Calculated properties

cubic perovskite BaMoO3 (Pm-3m) by PBE+SOC => DOS within ~0.2 eV of E_F 0.399 states/eV per atom
nickel monosilicide (F-43m) by DFT (PBEsol) (remark: doubtful: it includes the strain energy of another functional's geometry) => formation enthalpy 0.28 eV per atom; vs expt.: NiSi (Pnma): formation enthalpy -20.5 kcal/mol (298 K)
AuCu2 (P-3m1), -1% uniaxial strain parallel to [0001] by EAM (force field) (remark: without LO-TO splitting) => highest-frequency Γ mode without LO–TO splitting 264 cm^-1
TiPb2C3 (P3m1) by DFT (PBEsol) => crystal density 8.579 g/cm^3, mean nearest-neighbour distance 2.022 Å, lattice parameter a 3.019 Å, lattice parameter c 12.22 Å, mean distance between the Pb site and its first-shell neighbors 2.970 Å
InAlAsP (Pmm2), -2% biaxial strain in the (001) plane by DFT (PBEsol) => lattice parameter a 3.985 Å, b-axis lattice constant 4.010 Å, lattice parameter c 5.890 Å, crystal density 4.369 g/cm^3, mean nearest-neighbour distance 2.435 Å, shortest As nearest-neighbour distance 2.445 Å
LiMnF3 (P6322) by PBE+U => atomic volume 11.3 Å3/atom
Cu3Ag3Sn2 (P4mm), -4.5% biaxial strain in the (001) plane by DFT (PBE) => atomic volume 17.2 Å3/atom
ordered Sn0.5Si0.5O2 (Cmmm), +1.6% equibiaxial strain in (100) by HSE06@PBE => calculated direct gap E_g,dir 3.376 eV
ordered AlP0.25As0.375Sb0.375 (P3m1), +1.2% uniaxial strain parallel to [0001] by PET-MAD-S 1.6 (machine-learned potential) => E_strain 1.328 meV per atom, σ (uniaxial, tension positive) 1.456 GPa
ordered Si0.5Ge0.5 (R-3m), +0.75% equibiaxial strain in (0001) by HSE06 hybrid DFT => calculated bandgap 1.04 eV; vs expt.: Si0.5Ge0.5 (alloy, amorphous): optical gap 1.45 eV (film, hydrogenated a-Si,Ge:H, about 50 at.% Ge, glow discharge, Tauc plot)
NaSb (P63/mmc), started as wurtzite by r2SCAN+D4 (remark: doubtful: it includes the strain energy of another functional's geometry) => relative total energy (P21/c phase taken as zero) 729.6 meV per atom
ScGaO3 (R32), at a pressure of 8 GPa by PBEsol+D3(BJ) => atomic volume 10.1 Å3/atom
Zr3GeO8 (C2/m) by vdW-DF2 (remark: without LO-TO splitting) => highest-frequency Γ mode without LO–TO splitting 727 cm^-1
GeSi2N4 (Cc), +1% equibiaxial strain in (010) by HSE06@PBE => calculated bandgap 4.42 eV
NbZn2 (Fd-3m) by r2SCAN meta-GGA => formation enthalpy -0.23 eV per atom
MoSeTe, freestanding sheet by DFT (PBE) => valence band maximum below the vacuum level 5.03 eV
magnesium hydride (Pnma) by DFT (PBEsol) => total energy with respect to the rutile-type structure 48.08 meV per atom
Ta5W2C7 (R-3m) by DFT (PBE) => atomic volume 11.0 Å3/atom
ordered Hf1.5Ti0.5N (Amm2), -1.2% uniaxial strain parallel to [001] by DFT (PBEsol) => atomic volume 14.2 Å3/atom
2H-silicon carbide by Vashishta (force field) => lowest optical phonon frequency at Γ (imaginary shown as negative) 262.9 cm^-1
Y2AlSi2 (Immm), +4.5% strain along the [010] axis, no transverse cell relaxation by DFT-LDA => DOS within ~0.2 eV of E_F 0.495 states/eV per atom
ordered SnS0.5Se0.5 (P4/nmm) by PET-MAD-S 1.6 (machine-learned potential) => atomic volume 27.4 Å3/atom
L12 Ni3Fe by rev-vdW-DF2 => magnetization M 1.17 μB/atom; vs expt.: saturation moment per atom 1.183 μB (magnetic induction)
PtPd2NiSi4 (Pm) by MACE-MPA-0 (machine-learned potential) => bulk modulus B_0 156 GPa